compound & space group & system & theory & remark & result & observed \\
\hline
Al$_{8}$N$_{5}$P$_{3}$ & P3m1, trigonal & aluminum-site lead (site 5 of 8), 12.5% Pb substitution & WC & doubtful & N(E) within ~0.4 eV of E$_{F}$ 0.173 states/eV per atom & - \\
scandium tantalum carbide ScTaC$_{2}$ & R$\bar{3}$m, rhombohedral & (11$\bar{2}$0) surface, 9.6 Å slab & GGA-PBEsol & - & work function Φ 3.3 eV & - \\
wurtzite CdS & P63mc & (11-20) surface, 12.4 Å film & HSE06@PBE & - & E$_{vac}$ − E$_{VBM}$ 6.7 eV & CdS (P63mc): ionisation energy = 7.26 eV (photoemission) \\
barium calcium tungsten oxide BaCaW$_{2}$O$_{8}$ & I$\bar{4}$, tetragonal & - & PET-OMat-S (machine-learned potential) & - & bulk elastic modulus 61 GPa & - \\
magnesium zinc fluoride MgZnF$_{4}$ & I4$_{1}$md, tetragonal & - & PET-MAD-S 1.6+D3(BJ) (machine-learned potential) & - & bulk elastic modulus 109 GPa & - \\
bismuth niobium vanadium oxide Bi$_{2}$NbVO$_{8}$ & I$\bar{4}$m2, tetragonal & (100) surface, 11.1 Å slab & r²SCAN & - & calculated band gap 2.9 eV & - \\
zeta-Nb$_{2}$O$_{5}$ & - & neutral niobium monovacancy, supercell of 28 atoms, under oxygen-rich conditions & GGA-PBE & doubtful & energy of formation 7.3 eV & - \\
VW2NbO8 & Pmmm & - & r²SCAN & doubtful & average volume per atom 11 Å³/atom & - \\